Simulation summary

Task: estimate the PBE result for Cl2 Co1 (space group I-42d, no. 122) (remark: not the ground state).
Answer: magnetic moment 1.00 μB/atom

Q: What does LDA give for TiNbCo4 (space group F-43m) (+1.5% biaxial strain in the (001) plane)?
A: The magnetic moment is 0.02 μB/atom.

Q: What does PBE give for CdMnSSe (space group P3m1) (spins ferromagnetic)?
A: The magnetic moment is 1.25 μB/atom.

Task: estimate the WC result for Co3 Fe1 Ni4 (space group P2/m, no. 10).
Answer: magnetic moment 1.25 μB/atom

Task: estimate the PBE result for Co1 Ni1 O2 (space group R-3m, no. 166) (biaxially strained by -1.2% in the (0001) plane).
Answer: magnetic moment 0.25 μB/atom

Q: What does PBE+D3(BJ) give for S2 Te2 V1 W1 (space group P3m1, no. 156)?
A: The magnetic moment is 0.13 μB/atom.

Q: What does LDA give for Cu1 Ni1 Rh1 (space group I4mm, no. 107) (biaxially strained by +2% in the (001) plane)?
A: The magnetic moment is 0.29 μB/atom.

Q: What does vdW-DF-C09 give for Re1 S2 Se2 Ta1 (space group P3m1, no. 156)?
A: The magnetic moment is 0.02 μB/atom.

Experiment gives unstrained Fe3Si (Fm-3m) a net moment of 1.2 μB/atom (roughly).
Task: estimate the TPSS result for D03 Fe3Si (constrained to the Fe3Al lattice).
Answer: magnetic moment 1.32 μB/atom

Task: estimate the PBE result for Zr3Co8Al (space group R3m) (-1.2% uniaxial strain along [0001]) (remark: doubtful).
Answer: magnetic moment 0.41 μB/atom

Task: estimate the PBEsol result for Ca2 O6 Ru1 Ti1 (space group P4/mmm, no. 123) (remark: doubtful).
Answer: magnetic moment 0.07 μB/atom

Task: estimate the PBEsol result for Cu1 La1 Ni4 (space group P-6m2, no. 187) (+1.5% [0001] uniaxial strain) (remark: doubtful).
Answer: magnetic moment 0.07 μB/atom